compound  space group  functional  result  lab value
strontium carbonate  Ama2  MACE-MPA-0 (machine-learned potential)  Voigt–Reuss–Hill shear modulus 17.72 GPa; VRH-averaged elastic modulus E 47.48 GPa; Poisson's ratio (Voigt–Reuss–Hill average) 0.339; longitudinal sound velocity v_l (polycrystalline) 4.677 km/s; v_t (polycrystal) 2.306 km/s; elastic Debye temperature θ_D 314.6 K  SrCO3 (Pnma): shear modulus 31 GPa (Brillouin scattering), longitudinal speed of sound 5.3 km/s (isotropic average from Brillouin elastic constants), transverse speed of sound 2.8 km/s (isotropic average from Brillouin elastic constants)
TaCuAgLiTe4  P222  PBEsol  Voigt–Reuss–Hill shear modulus 7.92 GPa; VRH-averaged elastic modulus E 20.61 GPa; max. Γ phonon freq. (computed cell) 369.0 cm-1; ΔH_mix relative to Ag2CuTaTe4 (P-42m) and Li2CuTaTe4 (P-42m) -2.370 meV per atom; Poisson's ratio (Voigt–Reuss–Hill average) 0.301; longitudinal sound velocity v_l (polycrystalline) 2.142 km/s  -
Bi2Ni2HfMg  I-42d  PBEsol  Voigt–Reuss–Hill shear modulus 54.43 GPa; VRH-averaged elastic modulus E 137.8 GPa; c11 179.8 GPa; c12 59.56 GPa; c13 56.42 GPa; c33 178.0 GPa  -
AgKC2  P4/mmm  PBEsol  Voigt–Reuss–Hill shear modulus 16.55 GPa; VRH-averaged elastic modulus E 42.68 GPa; c11 29.31 GPa; c12 15.14 GPa; c13 1.85 GPa; c33 322.7 GPa  -
ordered Hf0.2Ti0.8C  I4/m  MACE-MPA-0 (machine-learned potential)  Voigt–Reuss–Hill shear modulus 190.8 GPa; VRH-averaged elastic modulus E 457.3 GPa; c11 536.1 GPa; c12 121.9 GPa; c13 98.23 GPa; c33 562.6 GPa  -
MoTa7Nb  Imm2  SevenNet-l3i5 (machine-learned potential)  Voigt–Reuss–Hill shear modulus 27.82 GPa; VRH-averaged elastic modulus E 79.82 GPa; max. Γ phonon freq. (computed cell) 183.8 cm-1; ΔH_mix relative to NbMo8 (I4/mmm) and NbTa8 (I4/mmm) -30.80 meV per atom; Poisson's ratio (Voigt–Reuss–Hill average) 0.434; longitudinal sound velocity v_l (polycrystalline) 4.013 km/s  -
Al8Au4Ca  I4/mmm  MACE-MPA-0 (machine-learned potential)  Voigt–Reuss–Hill shear modulus 31.15 GPa; VRH-averaged elastic modulus E 84.53 GPa; c11 168.0 GPa; c12 72.55 GPa; c13 74.00 GPa; c33 120.7 GPa  -
RbNaCuP  P21/m  PBEsol  Voigt–Reuss–Hill shear modulus 10.88 GPa; VRH-averaged elastic modulus E 27.40 GPa; Poisson's ratio (Voigt–Reuss–Hill average) 0.260; longitudinal sound velocity v_l (polycrystalline) 3.168 km/s; v_t (polycrystal) 1.804 km/s; elastic Debye temperature θ_D 203.6 K  -
AlCu2Hf  P63/mmc  PET-OMat-S (machine-learned potential)  Voigt–Reuss–Hill shear modulus 71.22 GPa; VRH-averaged elastic modulus E 180.6 GPa; c11 224.7 GPa; c12 94.70 GPa; c13 72.47 GPa; c33 239.8 GPa  -
PbCGe2Si6  Cm  PET-MAD-S 1.6 (machine-learned potential)  Voigt–Reuss–Hill shear modulus 51.86 GPa; VRH-averaged elastic modulus E 128.3 GPa; max. Γ phonon freq. (computed cell) 704.4 cm-1; ΔH_mix relative to CGeSi3 (Imm2) and PbGeSi3 (Imm2) 78.64 meV per atom; Poisson's ratio (Voigt–Reuss–Hill average) 0.237; longitudinal sound velocity v_l (polycrystalline) 5.784 km/s  -
CuAgLi4  Amm2  PET-MAD-S 1.6 (machine-learned potential)  Voigt–Reuss–Hill shear modulus 12.03 GPa; VRH-averaged elastic modulus E 32.22 GPa; max. Γ phonon freq. (computed cell) 430.7 cm-1; Poisson's ratio (Voigt–Reuss–Hill average) 0.340; longitudinal sound velocity v_l (polycrystalline) 3.664 km/s; v_t (polycrystal) 1.806 km/s  -
ordered In0.6Al0.3Ga0.1P0.2As0.8  C2  MACE-MPA-0 (machine-learned potential)  Voigt–Reuss–Hill shear modulus 26.43 GPa; VRH-averaged elastic modulus E 69.49 GPa; max. Γ phonon freq. (computed cell) 367.1 cm-1; ΔH_mix relative to In3Al2PAs4 (Imm2) and In3Ga2PAs4 (Imm2) -1.373 meV per atom; Poisson's ratio (Voigt–Reuss–Hill average) 0.315; theoretical Vickers hardness (H_v, empirical model) 3.991 GPa  -
Ba2Ag2Sn  C2/c  PET-MAD-S 1.6 (machine-learned potential)  Voigt–Reuss–Hill shear modulus 15.64 GPa; VRH-averaged elastic modulus E 41.05 GPa; Poisson's ratio (Voigt–Reuss–Hill average) 0.312; longitudinal sound velocity v_l (polycrystalline) 2.959 km/s; v_t (polycrystal) 1.546 km/s; elastic Debye temperature θ_D 164.1 K  -
TiRb2Br2Cl4  I4/mmm  r²SCAN  Voigt–Reuss–Hill shear modulus 7.80 GPa; VRH-averaged elastic modulus E 19.86 GPa; ΔH_mix relative to Rb2TiBr6 (Fm-3m) and Rb2TiCl6 (Fm-3m) 2.741 meV per atom; Poisson's ratio (Voigt–Reuss–Hill average) 0.272; longitudinal sound velocity v_l (polycrystalline) 2.765 km/s; v_t (polycrystal) 1.546 km/s  -
copper zinc tin sulfide  I-42m  PET-MAD-S 1.6 (machine-learned potential)  Voigt–Reuss–Hill shear modulus 29.05 GPa; VRH-averaged elastic modulus E 76.89 GPa; c11 93.57 GPa; c12 63.53 GPa; c13 60.62 GPa; c33 97.47 GPa  -
ordered Hg0.6Zn0.4Te  R3m  PBEsol  Voigt–Reuss–Hill shear modulus 16.71 GPa; VRH-averaged elastic modulus E 44.53 GPa; c11 69.09 GPa; c12 32.30 GPa; c13 29.55 GPa; c33 78.58 GPa  -
Na2LiNb3Rh3In3  Imm2  HSE06  Voigt–Reuss–Hill shear modulus 62.01 GPa; VRH-averaged elastic modulus E 162.1 GPa; ΔH_mix relative to LiNbRhIn (F-43m) and NaNbRhIn (F-43m) 4.761 meV per atom; Poisson's ratio (Voigt–Reuss–Hill average) 0.307; longitudinal sound velocity v_l (polycrystalline) 5.180 km/s; v_t (polycrystal) 2.733 km/s  -
NaK3Cs2I6  Cm  MACE-MPA-0 (machine-learned potential)  Voigt–Reuss–Hill shear modulus 5.02 GPa; VRH-averaged elastic modulus E 13.01 GPa; max. Γ phonon freq. (computed cell) 126.0 cm-1; ΔH_mix relative to CsK2I3 (P-3m1) and CsNa2I3 (P-3m1) 5.068 meV per atom; Poisson's ratio (Voigt–Reuss–Hill average) 0.295; longitudinal sound velocity v_l (polycrystalline) 2.268 km/s  -
Al5Mn  P-62m  PET-OMat-S (machine-learned potential)  Voigt–Reuss–Hill shear modulus 63.77 GPa; VRH-averaged elastic modulus E 159.4 GPa; c11 198.7 GPa; c12 59.39 GPa; c13 60.82 GPa; c33 195.1 GPa  -
BiTl5Te4  C2/m  PBEsol  Voigt–Reuss–Hill shear modulus 8.08 GPa; VRH-averaged elastic modulus E 21.99 GPa; Poisson's ratio (Voigt–Reuss–Hill average) 0.361; longitudinal sound velocity v_l (polycrystalline) 2.105 km/s; v_t (polycrystal) 0.983 km/s  -
MnMgSi  P4/nmm  MACE-MPA-0 (machine-learned potential)  Voigt–Reuss–Hill shear modulus 45.15 GPa; VRH-averaged elastic modulus E 114.5 GPa; c11 127.9 GPa; c12 57.71 GPa; c13 58.68 GPa; c33 133.5 GPa  -
Mn2TiCrZr2  Cmcm  PET-OMat-S (machine-learned potential)  Voigt–Reuss–Hill shear modulus 34.91 GPa; VRH-averaged elastic modulus E 96.00 GPa; max. Γ phonon freq. (computed cell) 326.2 cm-1; Poisson's ratio (Voigt–Reuss–Hill average) 0.375; longitudinal sound velocity v_l (polycrystalline) 5.001 km/s; v_t (polycrystal) 2.236 km/s  -
CoRh4  R-3m  MACE-MPA-0 (machine-learned potential)  Voigt–Reuss–Hill shear modulus 135.9 GPa; VRH-averaged elastic modulus E 347.8 GPa; c11 477.4 GPa; c12 179.7 GPa; c13 146.6 GPa; c33 470.1 GPa  -
Cd3ZnTe4  I-42m  r²SCAN  Voigt–Reuss–Hill shear modulus 16.64 GPa; VRH-averaged elastic modulus E 44.21 GPa; c11 56.77 GPa; c12 36.15 GPa; c13 36.15 GPa; c33 56.42 GPa  -